{"formula": "MgTiSi2O7", "sg": "C2", "xc": "LDA", "remark": "doubtful: it includes the strain energy of another functional's geometry", "formation energy [eV/atom]": -3.24}
{"formula": "CoNi2Zn", "sg": "P4/mmm", "xc": "PET-OMat-S (machine-learned potential)", "bulk modulus [GPa]": 166}
{"formula": "FeNi4Ga3", "sg": "P4/mmm", "xc": "PBEsol", "volume [Å³/atom]": 11.6}
{"formula": "Co2IrNiSi4", "sg": "Pmmm", "xc": "PET-OMat-S (machine-learned potential)", "formation energy [eV/atom]": -0.32}
{"formula": "CFSr", "sg": "C2/m", "case": "-4.5% biaxial strain in the (001) plane", "xc": "r²SCAN", "calculated band gap [eV]": 4.12}
{"formula": "HfMoCN", "sg": "R3m", "xc": "LAK", "density of states within about 0.2 eV of the Fermi level [states/eV per atom]": 0.373, "mean Fermi velocity [10⁵ m/s]": 5.371}
{"formula": "Al4AsIn2PSb4", "sg": "Cm", "xc": "PET-OMAD-S (machine-learned potential)", "volume [Å³/atom]": 28.1}
{"formula": "HfMnAg", "sg": "I4mm", "xc": "PBEsol", "remark": "without LO-TO splitting", "highest zone-center phonon frequency [cm-1]": 191}
{"formula": "CoIr", "sg": "P3m1", "xc": "PBEsol", "density [g/cm³]": 16.67, "mean distance to the nearest neighbour [Å]": 2.495, "lattice constant a [Å]": 2.641, "lattice constant c [Å]": 8.282, "mean distance from the Ir site to its 12 nearest neighbours [Å]": 2.646}
{"formula": "AlCr4Mo", "sg": "F-43m", "case": "-0.75% uniaxial strain along [110]", "xc": "MS1", "density of states within about 0.2 eV of the Fermi level [states/eV per atom]": 0.516, "energy relative to the unstrained cell [meV/atom]": 0.624, "uniaxial stress, positive in tension [GPa]": -2.097}
{"formula": "In2CoAu3Sn3", "sg": "P3m1", "case": "on the lattice of In2AgAu3Sn3", "xc": "HSE06", "net magnetic moment [μB/atom]": 0.26}
{"formula": "Bi3Se2S2", "sg": "C2/m", "xc": "PET-OMat-S (machine-learned potential)", "remark": "without LO-TO splitting", "highest zone-center phonon frequency [cm-1]": 217}
{"formula": "VFeAu4", "sg": "Cmmm", "xc": "MGGAC", "net magnetic moment [μB/atom]": 0.40}
{"formula": "InGa2B2Bi5", "sg": "R3m", "case": "on the lattice of InGa2B2Sb5", "xc": "r²SCAN", "density of states within about 0.2 eV of the Fermi level [states/eV per atom]": 0.153}
{"formula": "BaIn2", "sg": "Imma", "xc": "PBEsol", "bulk modulus [GPa]": 36}
{"formula": "IrNiSr2", "sg": "R3m", "xc": "LDA", "remark": "doubtful: it includes the strain energy of another functional's geometry", "formation energy [eV/atom]": -0.11}
{"formula": "N3OSTi4", "sg": "Cm", "case": "+1.6% biaxial strain in the (001) plane", "xc": "r²SCAN", "density of states within about 0.2 eV of the Fermi level [states/eV per atom]": 0.416, "energy relative to the unstrained cell [meV/atom]": 7.017, "mean in-plane stress, positive in tension [GPa]": 5.998}
{"formula": "La4N4NiPd", "sg": "Cmmm", "case": "+3.6% biaxial strain in the (001) plane, other dimensions held", "xc": "r²SCAN", "calculated band gap [eV]": 0.00}
{"formula": "C6H12", "sg": "P21/c", "case": "at 2 GPa", "xc": "HSE06+D3", "lattice constant a [Å]": 5.039, "lattice constant b [Å]": 10.59, "lattice constant c [Å]": 9.744, "density [g/cm³]": 1.174, "mean distance to the nearest neighbour [Å]": 1.090, "shortest distance from C to its first shell of neighbours [Å]": 1.087, "experiment": "C6H12 (P21/c): a = 5.393 Å (single crystal, 110 K, single-crystal X-ray diffraction, on the paper's own axes)"}
{"formula": "Ba2Cl2PTl", "sg": "P-6m2", "case": "+1.5% biaxial strain in the (0001) plane", "xc": "LDA", "mean electron effective mass [m_e]": 0.30}
{"formula": "BeMn3Te4", "sg": "P-4m2", "case": "+2.25% uniaxial strain along [110]", "xc": "B1WC", "net magnetic moment [μB/atom]": 0.00}
{"formula": "Au3Cu", "sg": "Pmmn", "xc": "LDA", "remark": "doubtful: it includes the strain energy of another functional's geometry", "formation energy [eV/atom]": 0.01, "experiment": "Au3Cu (phase not stated): formation enthalpy = -16.1 kJ/mol (298 K)"}
{"formula": "HfMnPt2", "sg": "P4/mmm", "xc": "MS2", "net magnetic moment [μB/atom]": 0.74}
{"formula": "MnPt7", "sg": "Cmmm", "case": "+1.5% biaxial strain in the (001) plane", "xc": "SevenNet-l3i5 (machine-learned potential)", "energy relative to the unstrained cell [meV/atom]": 4.148, "mean in-plane stress, positive in tension [GPa]": 2.767}
{"formula": "H6ITl", "sg": "R-3m", "xc": "mBEEF", "volume [Å³/atom]": 12.8}
{"formula": "CoFeGe4Y2", "sg": "P1", "xc": "PBEsol", "formation energy [eV/atom]": -0.65}
{"formula": "AuBr3Fr4", "sg": "Cmmm", "xc": "r²SCAN", "calculated band gap [eV]": 3.46}
{"formula": "CdS", "sg": "P42/mnm", "xc": "PBEsol", "bulk modulus [GPa]": 56, "experiment": "CdS (hexagonal, P63mc): bulk modulus = 59 GPa (polycrystal, 293 K)"}
{"formula": "Fe3Hf4Rh", "sg": "Pmmm", "xc": "mBEEF", "remark": "doubtful: it includes the strain energy of another functional's geometry", "formation energy [eV/atom]": -0.50}
{"formula": "Hf4Ru5In", "sg": "P4/mmm", "xc": "PBEsol", "elastic constant C33 [GPa]": 363.8, "elastic constant C44 [GPa]": 85.59, "Poisson's ratio (Hill average)": 0.289, "longitudinal speed of sound in a polycrystal [km/s]": 5.051, "transverse speed of sound in a polycrystal [km/s]": 2.752, "elastic Debye temperature [K]": 359.3}
{"formula": "Ba2IKO6", "sg": "R-3", "xc": "PBEsol", "lowest optical phonon at the zone centre (negative if imaginary) [cm⁻¹]": 54.09}
{"formula": "Cd2OTe", "sg": "I-42d", "case": "+0.75% biaxial strain in the (100) plane", "xc": "PET-OMAD-S (machine-learned potential)", "volume [Å³/atom]": 23.4}